DFT results

stannite-type CuZn2GaS4 by r2SCAN+D3(BJ) => volume per atom 19 Å³/atom; vs lab value: volume = 19.03 Å³/atom (299 K, diffraction)
BaEu4Y (P4/mmm) by DFT-PBEsol => volume per atom 39 Å³/atom
Cu3Au-type NbIr3, +2.25% biaxial strain in the (001) plane by AM05 => volume per atom 15 Å³/atom; vs lab value: unstrained NbIr3 (Pm-3m): volume = 14.72 Å³/atom (diffraction)
rhombohedral BaTiO3, at 15 GPa by DFT (LDA) => volume per atom 11 Å³/atom; vs lab value: BaTiO3 (R3m) at ambient pressure: volume = 12.84 Å³/atom (diffraction)
BaCuPF (P4/nmm) by optPBE-vdW => volume per atom 20 Å³/atom
rhombohedral BaBiO3 (#148), +1.5% biaxial strain in the (11-20) plane by DFT (r2SCAN) => volume per atom 17 Å³/atom; vs lab value: unstrained BaBiO3 (R-3): volume = 16.52 Å³/atom (diffraction)
Ba3WO6 (#12) by DFT-PBEsol => volume per atom 17 Å³/atom
AgCoZnGa (#216) by DFT-PBEsol => volume per atom 13 Å³/atom
MgGe2O5 (#63) by DFT-PBEsol => volume per atom 11 Å³/atom
Ti2Cr3Mo (R-3m) by DFT (LDA) => volume per atom 13 Å³/atom
Ta2MoN3 (R32) by rev-vdW-DF2 => volume per atom 11 Å³/atom
InAl2N3 (P3m1), -2% uniaxial strain along [0001] by PET-OMat-S (machine-learned potential) => volume per atom 12 Å³/atom